DFT results

CeH4Sr [P4/mmm, no. 123] (pH: 7) was studied in a Pourbaix diagram (r2SCAN, with tabulated energies of ions and oxides), where its aqueous decomposition free energy ΔG_pbx at 0 V and pH 7 equals 1.45 eV per atom, its fraction of atoms, not counting oxygen and hydrogen, that pass into solution or the gas phase at pH 7 and a potential of 0 V equals 100 % and its volume ratio of oxygen-containing solid products to the parent phase at pH 7 and 0 V equals 0.0.